Simulation summary

Calculations on ordered SrHf0.5Ti0.5O3 (Amm2) (starting from the Amm2 structure) with DFT (LDA) (remark: doubtful: it includes the strain energy of another functional's geometry) yield an energy of formation of -3.6 eV/atom.

With DFT (PBEsol), we obtain for Al2PN (P-4m2) an energy of formation of -0.7 eV/atom.

Calculations on Ni4InSi (P-6m2) with DFT (PBE) yield a density of states within about 0.2 eV of the Fermi level of 0.603 states/eV per atom.

With DFT (PBE), we obtain for bcc Ta ((001) in-plane biaxial strain of +1.5%, no out-of-plane cell relaxation) a calculated band gap of 0.0 eV. When unstrained Ta (Im-3m) is measured, the band gap is 0 eV (a metal, no gap).

With SCAN, we obtain for TiTa (Cmmm) a density of states within about 0.2 eV of the Fermi level of 1.647 states/eV per atom and a mean Fermi velocity of 3.778 10⁵ m/s.

Calculations on Ag5CuSn2 (Pmm2) (-1% biaxial strain parallel to (100)) with DFT (PBE) yield a longest distance from Ag to its first shell of neighbours of 3.073 Å and a strain normal to the (100) plane of 1.202 %.

With DFT (PBEsol), we obtain for PtHgPb4 (I422) a volume of 25 Å³/atom.

With DFT (r2SCAN), we obtain for TiCu (Amm2) (uniaxial [100] strain of -2%) a volume of 14 Å³/atom. When unstrained TiCu (P4/mmm) is measured, the volume is 14.08 Å³/atom (diffraction).

Calculations on SiO2 (C2) ((001) in-plane biaxial strain of +2%, no out-of-plane cell relaxation) with DFT (LDA) yield an energy relative to the unstrained cell of 4.995 meV/atom and a mean in-plane stress, positive in tension of 2.391 GPa.

With MS2, we obtain for Ti (Im-3m) a volume of 17 Å³/atom. Experiment gives it a volume of 17.68 Å³/atom (298 K, diffraction).

With DFT (PBEsol), we obtain for NaAgBr2 (P3m1) a hole mass (harmonic mean over directions) of 0.993 m_e.

Calculations on CrNbCN (R3m) with DFT (PBEsol) yield a Drude plasma energy (along c) of 3.531 eV, a resistivity times mean free path, ρλ (mean over directions) of 12.54 10⁻¹⁶ Ω m², a resistivity times mean free path, ρλ (in the basal plane) of 10.88 10⁻¹⁶ Ω m² and a resistivity times mean free path, ρλ (along c) of 18.02 10⁻¹⁶ Ω m².

Calculations on MgO (Fm-3m) with AM05 yield a hole mass (harmonic mean over directions) of 0.828 m_e.

With WC, we obtain for Sn2FeNbO6 (P4/mmm) (at 6 GPa) a density of states within about 0.2 eV of the Fermi level of 0.330 states/eV per atom, a spin polarisation near the Fermi level of -56.55 % and a largest spin moment on one atom of 2.490 μB.

With DFT (r2SCAN), we obtain for Ga4NP3 (P-4m2) a hole mass (harmonic mean over directions) of 0.231 m_e.

Calculations on Pd2Ge (P63/mmc) (at 6 GPa) with DFT (PBE) yield a volume of 15 Å³/atom.

With MACE-MPA-0+D3(BJ) (machine-learned potential), we obtain for ScIn2GaO6 (R3) (-1.6% uniaxial strain along [11-20]) an energy relative to the unstrained cell of 1.839 meV/atom and a uniaxial stress, positive in tension of -3.066 GPa.

Calculations on InAl2N3 (Cc) (-2.25% biaxial strain parallel to (001)) with DFT (PBE) yield a calculated band gap of 2.3 eV.

Calculations on B2 PtTi with DFT (PBEsol) (remark: without LO-TO splitting) yield a top optical phonon of 150 cm-1.

Calculations on B20 CoSi (P213) (at 4 GPa) with DFT (r2SCAN) yield a calculated band gap of 0.0 eV.

With DFT (r2SCAN), we obtain for TiSnTe (P3m1) a density of states within about 0.2 eV of the Fermi level of 0.574 states/eV per atom and a mean Fermi velocity of 4.750 10⁵ m/s.

Calculations on Ba2TiPbO6 (Amm2) (-1.5% biaxial strain in the (001) plane) with TPSS yield a mean electron mass of 0.58 m_e.

With DFT (PBEsol), we obtain for VCo2NiSi2 (P21/m) a volume of 11 Å³/atom.

Calculations on V2MnSi (Fm-3m) with r2SCAN+rVV10 (remark: doubtful) yield a net moment of 0.4 μB/atom.

Calculations on PbZr3C2Ge2 (Cmm2) with DFT (PBE) yield a volume of 23 Å³/atom.

With MACE-MPA-0 (machine-learned potential), we obtain for AlNiCu (I4mm) a shear modulus (Hill average) of 37.60 GPa, a Young's modulus (Hill average) of 103.8 GPa, an elastic constant C11 of 149.1 GPa, an elastic constant C12 of 147.1 GPa, an elastic constant C13 of 128.9 GPa and an elastic constant C33 of 203.2 GPa.

Calculations on IrRu3Si4 (Pm) (cell parameters taken from IrNi3Si4) with DFT (PBEsol) yield a density of states within about 0.2 eV of the Fermi level of 0.610 states/eV per atom.

With DFT (PBE), we obtain for LiTaRu2 (Fm-3m) an elastic constant C44 of 64.59 GPa, a Poisson's ratio (Hill average) of 0.342, a longitudinal speed of sound in a polycrystal of 4.982 km/s, a transverse speed of sound in a polycrystal of 2.439 km/s and an elastic Debye temperature of 336.2 K.

With DFT (PBEsol), we obtain for LuTaO4 (I-4m2) (remark: without LO-TO splitting) a top optical phonon of 707 cm-1.

With PET-MAD-S 1.6 (machine-learned potential), we obtain for Pt2Pd2GeSi (Cm) (remark: doubtful) a volume of 16 Å³/atom.

Calculations on ordered NiGe0.25Si0.75 (R3) (-1.2% biaxial strain parallel to (0001)) with DFT (PBE) yield a density of states within about 0.2 eV of the Fermi level of 0.372 states/eV per atom, an energy relative to the unstrained cell of 2.633 meV/atom and a mean in-plane stress, positive in tension of -2.957 GPa.

With DFT (PBE), we obtain for ordered Ga0.5Al0.5Sb (Ima2) (remark: doubtful: the gap is so narrow that the bands may be inverted) a mean electron mass of 0.02 m_e.